DFT results

Crystal; Space group; System; expt.; Method; Volume [Å³ per atom]
HfSi3C4; P-4m2; -; -; GFN1-xTB (tight binding); 12
LiAgMn2O4; P2/m; FM ordering; -; DFT-PBE; 11
ScGe2SbTe5; P3m1; -; -; rev-vdW-DF2; 29
boron nitride (BN); P-6m2; -; BN (F-43m): volume = 5.91 Å³/atom (diffraction); rev-vdW-DF2; 9
NbSi4C3Ge2; P3m1; -; -; GFN1-xTB (tight binding); 15
ZrTa2; I4/mmm; +3% strain applied along the [001] axis; -; EAM (force field); 20
1T-HfSe2; P-3m1; +1.5% biaxial strain in the (0001) plane; -; r²SCAN+rVV10; 26
ScGaO3; C2/m; -1.2% biaxial strain in the (010) plane; -; DFT-PBE; 12
MgSnSeTe; P-6m2; at 1.5 GPa; -; DFT (LDA); 33
CuPt-ordered In0.5Ga0.5As; -; -; -; DFT-PBEsol; 25
Fe3Co2Pt; P-3m1; -; -; DFT-PBEsol; 12
L12 NbZn3; Pm-3m; -; volume = 15.22 Å³/atom (diffraction); PET-OMAD-S (machine-learned potential); 15
Ba3ZrTi2O9; Cmm2; -; -; SevenNet-0 (machine-learned potential); 14
gamma-nickel; -; (001)-layered antiferromagnetic order; Ni (Fm-3m): volume = 10.94 Å³/atom (293 K, diffraction); DFT-PBEsol; 10
WSnS4; I-4; -; -; DFT-PBE; 33
Ga2Al2PAs3; Cm; +2% strain applied along the [100] axis; -; MACE-MPA-0 (machine-learned potential); 23
Bi6TeSe5; P3m1; ε_biax = -1% in the (0001) plane; -; PET-OMAD-S+D3(BJ) (machine-learned potential); 28
LuNaSSe; I41md; -; -; DFT-r2SCAN; 23
ReO3-type aluminium fluoride; -; -; AlF3 (R-3c): volume = 10.92 Å³/atom (diffraction); DFT-PBEsol; 12
B1 indium(III) nitride; -; -; InN (P63mc): volume = 15.39 Å³/atom (diffraction); WC; 13
bromellite (beryllia); -; -; volume = 6.90 Å³/atom (diffraction); PBEsol+D3(BJ); 7
TaNbAsP; Cm; -; -; PET-OMAD-S (machine-learned potential); 16
18H-SiC; P3m1; -2% biaxial strain in the (11-20) plane; unstrained SiC (R3m): volume = 10.33 Å³/atom (diffraction); DFT-PBEsol; 10
Rb2RuF6; P-3m1; -; -; SevenNet-0 (machine-learned potential); 17